Calculated properties

- monoclinic VNi4Al (space group C2/m): PBEsol (remark: doubtful: it relaxed to a cell whose proportions differ from the given one's by over 8%) bulk modulus 211 GPa
- orthorhombic Sc3Ni4Ge2Si2 (space group Immm): MACE-MPA-0 (machine-learned potential) bulk modulus 133 GPa
- orthorhombic Sr6Zn5Al (space group Cmmm): PBEsol bulk modulus 29 GPa
- Ag4Cu5 (space group P-1): PBEsol bulk modulus 139 GPa
- monoclinic AlGa3P2Sb2 (space group Pm): PET-OMAD-S (machine-learned potential) bulk modulus 62 GPa
- monoclinic La4Pd3Rh (space group Cm): PBEsol bulk modulus 77 GPa
- B3 MgSe: HSE06 bulk modulus 50 GPa [lab value: MgSe (Fm-3m): bulk modulus = 62.8 GPa (powder, energy-dispersive X-ray diffraction under pressure)]
- orthorhombic NaScP2S6 (space group Fdd2): PET-OMat-S (machine-learned potential) bulk modulus 15 GPa